First-principles data

hexagonal Ge2 Mo1 N4 (P6_3/mmc, hexagonal) | HSE06 | theoretical energy gap: 1.26 eV
trigonal ordered Ta1.25Nb0.75C (P3m1, trigonal) | r2SCAN, from the Fermi surface | mean free-carrier plasma frequency ωpl: 3.40 eV
orthorhombic Ca1 Mo1 O4 (Pbcn, orthorhombic) | r2SCAN | V/N: 13.4 A^3/atom; vs experiment: Ca1 Mo1 O4 (I41/a): volume 12.99 Å³/atom (298 K, diffraction)
CdBeTe2 (P3m1) | r2SCAN+rVV10 | density: 5.93 g/cm3 | energy relative to competing phases: 198 meV per atom | E_coh: 2.85 eV atom⁻¹
cubic SrNbO3 | r2SCAN+rVV10 | V/N: 13.1 A^3/atom; vs experiment: SrNbO3 (Pnma): volume 13.07 Å³/atom (diffraction)
cubic Al1 Ru2 Si1 (Fm-3m, cubic) | r2SCAN | surface energy weighted by Wulff facet area fractions: 2.31 J m-2 | Wulff shape flatness: 1 | elongation of the Wulff shape: 1 | sphericity of the Wulff shape: 0.93 | 5 nm particle formation energy: -0.520 eV atom⁻¹
rhombohedral Be4 Cd1 Te5 (R3m, rhombohedral) | r2SCAN+rVV10 | density: 5.31 g/cm3 | E_coh: 3.36 eV atom⁻¹
CuScHf2N4 (Cmmm) | r2SCAN | K0: 221 GPa
tetragonal Ag1 Ga1 Se4 Zn2 (I-42m, tetragonal) | r2SCAN+rVV10 | shear modulus G: 23 GPa | tensile modulus: 62 GPa
orthorhombic Al1 Hf1 Si1 (Cmcm, orthorhombic), (021)-oriented surface, slab: large | r2SCAN | H adsorption energy (r2SCAN): -0.95 eV
trigonal Al1 B6 Ba6 Bi1 O18 (P-3m1, trigonal) | HSE06 | theoretical minimum direct energy gap: 4.43 eV
CuAlGe2P4 (Pc) | r2SCAN | shear modulus G: 57 GPa | tensile modulus: 142 GPa
triclinic In5 La5 O24 Sr4 Ta2 (P1, triclinic) | DD-r2SCANH with spin-orbit coupling | theoretical energy gap: 5.40 eV
rhombohedral Ca2 H1 In1 O1 S3 (R-3m, rhombohedral), (0001)-oriented surface | r2SCAN+rVV10 | VBM depth below vacuum (semi-local functional): 7.18 eV | E_vac − E_CBM (semilocal DFT): 4.82 eV
cubic Ni (Pm-3n, cubic) | r2SCAN | V/N: 10.8 A^3/atom; vs experiment: Ni (Fm-3m): volume 10.94 Å³/atom (293 K, diffraction)
LaAlTe (Cmcm) | r2SCAN+rVV10 | V/N: 28.6 A^3/atom
Gd3Si6N11 (P4bm) | r2SCAN+rVV10 | V/N: 11.9 A^3/atom
orthorhombic Ge6 Ni6 P1 (Pmn2_1, orthorhombic), (010)-oriented surface, no spin | r2SCAN | vacuum work function: 5.18 eV
orthorhombic O8 Pt1 Sn3 (Pmn2_1, orthorhombic) | r2SCAN+rVV10 | K0: 216 GPa
LaAcCoAlO6 (F-43m) | TASK | theoretical energy gap: 1.56 eV
trigonal B2 F6 Te1 (P3_1, trigonal) | r2SCAN+rVV10 | magnetic moment per atom: 0.00 μB/atom
Be2GaSi2N5 (C2221) | r2SCAN | ΔEf: -1.20 eV atom⁻¹
monoclinic Ni1 S3 Sc2 (C2/c, monoclinic) | r2SCAN | ΔEf: -1.65 eV atom⁻¹
orthorhombic Al1 La3 O6 (Pnma, orthorhombic), (111)-oriented surface | r2SCAN (remark: perhaps lowered by a distortion) | surface energy: 0.95 J m-2
monoclinic Ca3 Pb1 S4 (P2_1/m, monoclinic) | HSE06 | theoretical energy gap: 2.89 eV
tetragonal Ca1 Cd1 F8 Zn2 (I-4, tetragonal), (110)-oriented surface | r2SCAN | surface energy: 0.82 J m-2
monoclinic Cr1 In34 Mg4 N40 Sn1 (Pm, monoclinic) | r2SCAN | ΔEf: -0.17 eV atom⁻¹
orthorhombic In3 La2 Pb5 (Cmmm, orthorhombic) | r2SCAN | ΔEf: -0.40 eV atom⁻¹
monoclinic Al2 Cu1 Li1 S4 (Pc, monoclinic) | r2SCAN, averaged at 300 K, over all directions | direction-averaged hole mass: 5.55 m0
pyrite-type ZnS2, (100)-oriented surface | r2SCAN | surface energy: 0.31 J m-2
hexagonal Si2 Ti3 (P6_3mc, hexagonal) | LDA | ΔEf: -0.82 eV atom⁻¹
tetragonal Be1 Ge3 Se1 Zr2 (P4/nmm, tetragonal) | r2SCAN | K0: 116 GPa